DFT results

TM run on CdSiP2 (I-42d), Ta substituting for Cd, 1 in 10 (remark: doubtful: it includes the strain energy of another functional's geometry) finished: substitution energy E_sub = 2.1 eV
r2SCAN+rVV10 run on Nb2CrCo (P4/mmm, No. 123) (remark: doubtful: a missing or small moment may come from starting with too little spin, or none) finished: mean density of states in a window of roughly ±0.4 eV centred on E_F = 0.905 states/eV per atom
LDA run on Mo2Ge3 (C2/m, No. 12) finished: mean density of states in a window of roughly ±0.4 eV centred on E_F = 0.581 states/eV per atom
HSE06 run on 2H-ScCuO2, W_Sc defect, with 25% tungsten finished: computed largest energy gap near the Fermi level = 0.266 eV, computed electronic gap between occupied and empty levels = 0.000 eV; vs expt.: undoped ScCuO2 (phase not stated): band gap 3.5 eV
vdW-DF3-opt1 run on Ni12Sn3Bi (P4/mmm), Zn substituting for Ni (site 3 of 5), 8.33% Zn finished: mean density of states in a window of roughly ±0.4 eV centred on E_F = 0.690 states/eV per atom
r2SCAN run on TaSi2 (P3112) finished: a-axis length = 4.778 Å, c lattice constant = 6.559 Å
HISS run on hexagonal BaTiO3 (P63/mmc), Bi substituting for Ti (site 1 of 2), 1 in 6 finished: computed electronic gap between occupied and empty levels = 1.105 eV, total spin moment per cell = 1 Bohr magnetons, maximum atom-resolved spin moment = 0.201 Bohr magnetons
MGGAC run on rhombohedral LaGaO3 (R-3c, No. 167), Gd_La defect, site fraction 1/8 finished: total spin moment per cell = 7 Bohr magnetons, maximum atom-resolved spin moment = 6.799 Bohr magnetons
HSE06 run on Na2Li2PbSb2, (10-11)-oriented film, about 8 Å thick, orientation given in the ordered crystal's axes, with silver in place of the outermost lithium finished: computed energy gap = 0.6 eV
SG4 run on Tl2Hg3Se4 (C2/c, No. 15), S_Se defect (site 1 of 2), site fraction 1/16 finished: computed largest energy gap near the Fermi level = 1.131 eV, computed electronic gap between occupied and empty levels = 1.131 eV; vs expt.: undoped Tl2Hg3Se4 (C2/c): optical gap 1.57 eV (at an unstated temperature)
PBEsol run on Pt4InP (P4/mmm, No. 123), neutral P_In defect, 24-atom host supercell, chemical potentials taken from the elemental phases finished: ΔE_f = 1.1 eV
PBEsol run on ordered Zn0.5Cd0.5Se (Pmn21, No. 31) finished: median energy of optical excitations = 4.653 eV, enthalpy of mixing ΔH_mix from the P42/mnm end members ZnSe and CdSe = 16.54 meV per atom
SCAN run on Y6TaNbO14 (C2) finished: hole effective mass m_h* harmonically averaged over directions = 1.855 mₑ
HSE06 run on Li5HF4 (R-3m, No. 166) finished: computed largest energy gap near the Fermi level = 6.518 eV, computed electronic gap between occupied and empty levels = 6.518 eV
r2SCAN run on MgSc2Ir (110) (Fm-3m, No. 225), 9.4 Å slab finished: nearest-neighbor distance averaged over all atoms = 2.778 Å, film thickness (nucleus to nucleus) = 8.445 Å, minimum nearest-neighbour distance = 2.595 Å
r2SCAN run on HfRh6Si4 (P-6m2, No. 187), Ir_Rh defect (5-fold site), site fraction 1/18 finished: substitution energy E_sub = 0.2 eV
N12-SX run on IrSnSe (001) (P21/c, No. 14), 8.9 Å slab finished: computed energy gap = 0.0 eV
r2SCAN+D3(BJ)+SOC run on YRhAl4Ge2 (11-20) (R-3m, No. 166), 10.2 Å slab finished: workfunction = 4.2 eV
r2SCAN run on LaYbSe2S (Cmc21, No. 36) finished: G_VRH = 27.18 GPa, VRH-averaged elastic modulus E = 72.13 GPa, enthalpy of mixing ΔH_mix from the Cmcm end members LaYbS3 and LaYbSe3 = 23.07 meV per atom, isotropic Poisson ratio (VRH) = 0.327, longitudinal wave velocity of the polycrystalline aggregate = 4.048 km/s, shear sound speed (polycrystalline) = 2.054 km/s
PBEsol run on Sc5Co4Sn (P4/mmm), (110) surface, 4.3 Å film finished: nearest-neighbor distance averaged over all atoms = 2.449 Å, film thickness (nucleus to nucleus) = 2.560 Å, minimum nearest-neighbour distance = 2.353 Å
HSE06 run on Pt2ZnGa2 (100) (P4/mbm, No. 127), 10.4 Å slab finished: computed energy gap = 0.0 eV
OFR2 run on TiWMoAl9 (Fmm2, No. 42), neutral V_Al defect (next to 8 Al, 2 Mo and 2 Ti), 36-atom supercell finished: mean density of states in a window of roughly ±0.4 eV centred on E_F = 0.275 states/eV per atom
PBEsol run on Ag2NiGaF8 (Cmmm), (010) surface, 7.4 Å film finished: mean density of states in a window of roughly ±0.2 eV centred on E_F = 0.437 states/eV per atom, spin polarization around the Fermi energy = -24.66 %, maximum atom-resolved spin moment = 1.263 Bohr magnetons
r2SCAN+D3(BJ) run on tetragonal YNbO4 (I41/a), (001) surface, 8.2 Å film finished: ionisation energy = 7.6 eV